Computed values

PBE+U gives AlFeCaO4 (Ccc2) an atomic volume of 15 Å^3/atom.
PET-OMat-S (machine-learned potential) gives Ti2Co2GeSi (P-6) (+3% uniaxial strain along [0001], other dimensions held) a strain energy E_s of 8.945 meV per atom and a uniaxial stress (tension positive) of 7.004 GPa.
r2SCAN predicts that rutile manganese(II) fluoride (P42/mnm) has a m_e* of 0.53 m₀.
vdW-DF-C09 predicts that AlBP2 (P-6m2) has a calculated E_g of 0.6 eV.
PBE+D3(BJ) gives BiSb3Te6 (Cm) a unit-cell edge length a of 20.12 angstrom, a b-axis lattice constant of 4.300 angstrom, a cell length c of 7.457 angstrom, a D_calc of 6.950 g cm⁻³, an average nearest-neighbor distance of 3.036 angstrom and a lattice angle β of the conventional cell of 97.05 °.
SevenNet-l3i5 (machine-learned potential) predicts that tetrataenite (FeNi) ((001) biaxial strain, ε = +1%) has a lowest optical phonon frequency at Γ (imaginary shown as negative) of 188.8 cm^-1.
PBE gives Pb2SSe (R3m) (remark: doubtful) a unit-cell edge length a of 4.265 angstrom and a cell length c of 28.36 angstrom.
Measurements on Au (Fm-3m) find a Young's modulus of 78 GPa (isotropic). Measurements on Au (fcc, Fm-3m) find a shear modulus of 27 GPa. Measurements on Au (phase not stated) find a Poisson's ratio of 0.42 (rolled, annealed). RPBE+D3 gives bcc gold a density of states N(E) averaged over approximately E_F ± 0.2 eV of 0.296 states/eV per atom, an average electron speed at the Fermi level of 13.63 10⁵ m/s, a modulus of rigidity (Hill average) of 19.22 GPa, a Young's modulus (Voigt–Reuss–Hill average) of 54.70 GPa, an energy relative to fcc of -24.21 meV per atom and a ν (Hill average) of 0.423.
PET-OMat-S (machine-learned potential) predicts that Mo2TaN3 (P-6m2) (uniaxial strain ∥ [0001]: +1%) has an atomic volume of 10 Å^3/atom.
In experiments on AlCu (C2/m), the volume is 14.03 Å³/atom (diffraction). PBEsol gives AlCu (P4/mmm) an atomic volume of 13 Å^3/atom.
PET-OMAD-S (machine-learned potential) gives Zn3HgS4 (Pm) (biaxially strained by +3% in the (010) plane, cell otherwise fixed) (remark: without LO-TO splitting) a highest Γ-point phonon frequency of 309 cm^-1.
WC predicts that HfFe2PbO6 (R32) (remark: not the ground state) has a net spin moment of 0.7 μB per atom.
PBEsol predicts that CaCdMg2Te4 (Cm) has a lowest optical phonon frequency at Γ (imaginary shown as negative) of 17.66 cm^-1.
PBE predicts that NaBiHf2O6 (R3) (at 4 GPa) has a m_e* of 0.54 m₀.
MACE-MPA-0 (machine-learned potential) gives Ti3Zr2HfN6 (Cm) ((001) biaxial strain, ε = +1.5%) a strain energy E_s of 7.484 meV per atom and an average of the two in-plane principal stresses (tension taken as positive) of 7.169 GPa.
AM05 gives W3O8 (Cmmm) a density of states N(E) averaged over approximately E_F ± 0.4 eV of 0.312 states/eV per atom.
HSE06 gives MoCrN2 (P4/mmm) (remark: doubtful) a calculated E_g of 0.0 eV.
In experiments on CdCs3Br5 (I4/mcm), the volume is 40.29 Å³/atom (diffraction). SevenNet-0 (machine-learned potential) predicts that CdCs3Br5 (I4/mcm) has an atomic volume of 44 Å^3/atom.
PBEsol predicts that CuPt-type InGaAs2 has a lowest optical phonon frequency at Γ (imaginary shown as negative) of 46.15 cm^-1.
PBEsol gives Al2YN3 (Immm) a calculated E_g of 1.3 eV.
PBEsol predicts that InAlN2 (P3m1) (on the lattice of GaAlN2) has an average nearest-neighbor distance of 1.880 angstrom and a mean In-site bond distance (CN = 4) of 2.003 angstrom.
PET-OMAD-S (machine-learned potential) predicts that Zn4S2SeTe (R3m) has a bulk modulus B of 63 GPa.
PBEsol predicts that ScAlGa2N4 (Pm) (+5.4% shear strain between [001] and [100]) has a m_e* of 0.26 m₀.
PBE predicts that Ag3AsSe3 (R3c) ((0001) biaxial strain, ε = -2%) has a strain along the (0001) plane normal of 4.079 %.